{"formula": "nickel", "sg": "Fm-3m", "xc": "GGA-PBE", "volume per atom [Å3/atom]": 10.9, "experiment": "volume 10.94 Å³/atom (diffraction)"}
{"formula": "In2N5Sc2Y", "sg": "R3m", "case": "[11-20] axis strained uniaxially by +1.5%", "xc": "GGA-PBEsol", "computed E_gap [eV]": 1.17}
{"formula": "cubic dimagnesium germanide", "xc": "r²SCAN", "m.p. [K]": 1461, "experiment": "melting point 1100 °C"}
{"formula": "ordered Bi2Se0.5Te2.5", "case": "atomically thin sheet, +2.4% in-plane uniaxial strain perpendicular to the shortest lattice vector", "xc": "GGA-PBE", "EA [eV]": 4.63}
{"formula": "Hf2NbSc", "sg": "Pmm2", "case": "under biaxial strain of -2% in the (001) plane", "xc": "SevenNet-0 (machine-learned potential)", "remark": "doubtful: it relaxed to a cell whose proportions differ from the given one's by over 8%", "volume per atom [Å3/atom]": 21.5}
{"formula": "TiHfCN", "sg": "P4/mmm", "case": "-1.6% uniaxial strain along [001]", "xc": "r²SCAN", "computed E_gap [eV]": 0.00}
{"formula": "ordered MoS1.5Se0.5", "case": "atomically thin sheet, ε = +1.5% along the shortest lattice translation, zero transverse strain", "xc": "r²SCAN", "remark": "doubtful", "ionization energy [eV]": 5.69}
{"formula": "cadmium diphosphide", "sg": "P2_1/c", "xc": "TASK", "directionally averaged hole effective mass (harmonic mean) [m0]": 0.370}
{"formula": "monoclinic barium bismuth oxide", "sg": "C2/m", "xc": "r²SCAN", "shortest O–X distance (X in the first shell) [Å]": 2.132, "longest O bond length in the first coordination shell [Å]": 2.305}
{"formula": "AsGa3P2", "sg": "Cc", "xc": "GGA-PBEsol", "mean bond length between the Ga site and its 4 nearest neighbours [Å]": 2.386}
{"formula": "Mo2SSe3", "sg": "P-3m1", "xc": "DFT-LDA", "computed E_gap [eV]": 0.34}
{"formula": "Sn2GePb5", "sg": "Pmm2", "case": "+3% biaxial strain in the (001) plane, other dimensions held", "xc": "DFT-LDA", "computed E_gap [eV]": 0.00}
{"formula": "As2Ga3In3N4", "sg": "P3m1", "case": "[0001] axis strained by +2.25%, remaining dimensions unchanged", "xc": "GGA-PBEsol", "electronic DOS in a window of about ±0.4 eV centered on the Fermi energy [states/eV per atom]": 0.188, "ΔE vs. the undeformed cell [meV atom⁻¹]": 4.958, "applied uniaxial stress (σ > 0 for tension) [GPa]": 4.247}
{"formula": "BiO4Y", "sg": "I4_1/amd", "xc": "r²SCAN", "remark": "doubtful: it includes the strain energy of another functional's geometry", "heat of formation [eV per atom]": -2.05}
{"formula": "HfV2TiSi4", "sg": "R3m", "xc": "MACE-MPA-0 (machine-learned potential)", "remark": "without LO-TO splitting", "highest Γ-point phonon frequency [cm^-1]": 353}
{"formula": "CaV2O6", "sg": "C2/m", "xc": "r²SCAN", "computed min. direct gap [eV]": 3.200}